Calculated properties

RbC2N3, slab model of the (100) surface, about 9 Å thick, with As for the outermost N by PBE0@PBE -> computed VBM–CBM gap 3.89 eV
β-Sn3N4 (0001) surface, 8.6 Å film by DFT-HSE06 -> computed VBM–CBM gap 1.05 eV; vs experiment: bulk Sn3N4 (Fd-3m): band gap 1.6 eV (powder, soft X-ray absorption and emission spectroscopy)
SnSb2Te4 (R-3m), sheet, 2 layers by DFT-HSE06 -> computed VBM–CBM gap 0.54 eV
orthorhombic KCNS (010) surface, 6.6 Å film by DFT-r2SCAN -> computed VBM–CBM gap 4.87 eV
AlGaAs2 (Cm), (010) surface, 4.0 Å film by AM05 -> computed VBM–CBM gap 1.96 eV
alpha-SnS (Pnma), (010) surface, 6.0 Å film by DFT-PBE -> computed VBM–CBM gap 0.88 eV; vs experiment: bulk SnS (orthorhombic, Pnma): band gap 1.1 eV (approximate)
Zr2CN (R-3m, rhombohedral) by DFT-PBEsol -> computed VBM–CBM gap 0.00 eV
Ta2Ba3O8 (R-3m, rhombohedral) by DFT (LDA) -> computed VBM–CBM gap 4.38 eV
Sb4SeTe5 (C2/m, monoclinic), 2D form, 1 layer by HSE06@PBE -> computed VBM–CBM gap 0.95 eV
BN (Fmm2, orthorhombic), 2D form, 1 layer by rSCAN -> computed VBM–CBM gap 5.23 eV; vs experiment: BN (hexagonal, P63/mmc): band gap 5.9 eV (monolayer, 298 K, approximate value)
SnRbBr3 (R-3m, rhombohedral) by HSE06@PBE -> computed VBM–CBM gap 0.98 eV
rock salt MgS (110) surface (Fm-3m, cubic), 7.3 Å film by PW91 -> computed VBM–CBM gap 1.84 eV
InAl2AsSb2 (P3m1) by DFT-PBE -> computed VBM–CBM gap 0.00 eV
AlSrGe (11-20) surface (P-6m2, hexagonal), 6.4 Å film by PBEsol+SOC -> computed VBM–CBM gap 0.00 eV; vs experiment: bulk AlSrGe (P-6m2): band gap 0 eV (a metal, no gap)
GaInN2 (010) surface (Cm, monoclinic), 6.7 Å film by DFT-PBEsol -> computed VBM–CBM gap 0.90 eV; vs experiment: In0.5Ga0.5N (alloy, wurtzite, P63mc): band gap 1.75 eV (film, 295 K, optical absorption)
FeNi, slab model of the (110) surface, about 10 Å thick by DFT-PBEsol -> computed VBM–CBM gap 0.00 eV